SevenNet-0 (machine-learned potential) run on C2 Mo1 Si1 (P4̄m2) finished: lowest zone-centre optic mode frequency (negative when imaginary) = 161.2 cm-1
PBEsol run on Ca-Mg-Bi compound CaMg₂Bi₂ (P3̄m1) finished: lowest zone-centre optic mode frequency (negative when imaginary) = 57.56 cm-1, isotropic average of the lattice thermal conductivity tensor at room temperature = 3.845 W/m·K, in-plane (⊥ c) lattice thermal conductivity at room temperature = 3.769 W/m·K, c-axis phonon thermal conductivity κph at room temperature = 3.995 W/m·K, κl,avg (300 K, no isotope scattering) = 3.862 W/m·K [experimental value: thermal conductivity 2.91 W/(m K) (polycrystal, 295 K, less the electrons' part, measured total less Wiedemann-Franz electronic part), thermal conductivity 2.9 W/(m K) (polycrystal, 302 K, less the electrons' part)]